IrSbS (space group P21/c) by PBEsol → volume 19 Å³ per atom [experimental value: IrSbS (Pca21): volume 18.23 Å³/atom (diffraction)]
CdBr2, sheet, +2% uniaxial strain in its plane, at right angles to a shortest lattice vector, other dimensions held by BLYP → energy relative to the unstrained cell 0.895 meV/atom, uniaxial stress, positive in tension 0.419 N/m
TiCoF6 (space group No. 225) by PBEsol → density of states within about 0.2 eV of the Fermi level 0.803 states/eV per atom, spin polarisation near the Fermi level -100 %, shear modulus (Hill average) 39.66 GPa, Young's modulus (Hill average) 105.0 GPa, elastic constant C11 218.2 GPa, elastic constant C12 39.20 GPa
Sc4InGaN2 (space group P-6m2) by PBEsol → calculated band gap 0.0 eV
La4Ag3Au (space group P4/mmm), at 2 GPa by HSE06 → calculated band gap 0.0 eV
ordered In0.5Ga0.5As0.5Sb0.5 (space group No. 59) by HSEsol → calculated band gap 0.0 eV
ZnCuKO2 (space group No. 12) by r2SCAN → density 4.354 g/cm³, mean distance to the nearest neighbour 2.069 Å, lattice constant a 12.64 Å, lattice constant b 3.209 Å, lattice constant c 7.796 Å, β of the conventional cell 105.3 °
LuY2La3O9 (space group No. 156), -0.75% biaxial strain parallel to (10-10) by r2SCAN (remark: doubtful: the result may have an error that comes from the set-up or the analysis) → longest distance from Y to its first shell of neighbours 2.605 Å
RhRu5 (space group No. 12), -1.2% biaxial strain parallel to (001) by SevenNet-0 (machine-learned potential) → energy relative to the unstrained cell 2.422 meV/atom, mean in-plane stress, positive in tension -2.292 GPa
FeSnPb (space group Ima2), on the lattice of RuSnPb by HSE06 → density of states within about 0.2 eV of the Fermi level 0.388 states/eV per atom, spin polarisation near the Fermi level -22.25 %, largest spin moment on one atom 3.001 μB
Pd2MoTi3 (space group No. 164) by r2SCAN → volume 16 Å³ per atom
Cs2SiS3 (space group No. 12) by PBEsol → shear modulus (Hill average) 7.08 GPa, Young's modulus (Hill average) 18.54 GPa, Poisson's ratio (Hill average) 0.310, longitudinal speed of sound in a polycrystal 2.776 km/s, transverse speed of sound in a polycrystal 1.457 km/s